Simulation summary

Experimentally, As2O3 (P21/c) has a volume of 15.41 Å³/atom (diffraction). DFT-PBE predicts that claudetite I (As₂O₃) has a mean atomic volume of 19.0 Å³/atom.
Measurements on Ti3GeC2 (P63/mmc) find a shear modulus of 145 GPa (polycrystal, 298 K, resonant ultrasound spectroscopy), a Young's modulus of 343 GPa (312 MAX phase) and a Poisson's ratio of 0.196 (polycrystal, 298 K, resonant ultrasound spectroscopy). DFT-PBEsol predicts that Ti₃GeC₂ (space group P6₃/mmc) has a rigidity modulus μ of the isotropic aggregate of 139 GPa, a polycrystalline Young's modulus E of 336 GPa, an isotropic Poisson's ratio of 0.206, a c11 of 379 GPa, a c12 of 99.2 GPa and a c13 of 102 GPa.
DFT-PBEsol gives TlPbI₃ (space group Cmcm) a heat of formation of -0.60 eV per atom.
When PbTe (Fm-3m) is measured, a = 6.46 Å (cubic, 298 K). DFT-HSE06 gives rock-salt PbTe (space group Fm-3m) an a of 6.518 Å.
When Tl2SeO4 (Pnma) is measured, the formation enthalpy is -151 kcal/mol (298 K). vdW-DF2 predicts that Tl₂SeO₄ (space group Pnma) has a heat of formation of -0.94 eV per atom.
As measured, CaMg(CO3)2 (R-3) has a formation enthalpy of -2324.5 kJ/mol, or -2.4092 eV/atom (dolomite, 298 K, calorimetry). DFT-r2SCAN gives dolomite CaMg(CO3)2 (space group R-3) a heat of formation of -2.33 eV per atom.
Experimentally, BaZrS3 (Pnma) has a = 7.06, b = 9.981, c = 7.025 Å (on the paper's own axes). DFT (LDA) predicts that perovskite BaZrS₃ has an a of 7.023 Å, a b of 9.836 Å and a unit-cell parameter c of 6.855 Å.
DFT-r2SCAN gives C14 GdRu₂ an E_coh of 5.79 eV per atom.